Simulation summary

Ca3NbO5 in P-1 by r2SCAN -> cell volume per atom 13.9 Å3/atom
WN in P63mc by r2SCAN -> cell volume per atom 10.1 Å3/atom [experimental value: WN (P-6m2): volume 10.23 Å³/atom (diffraction)]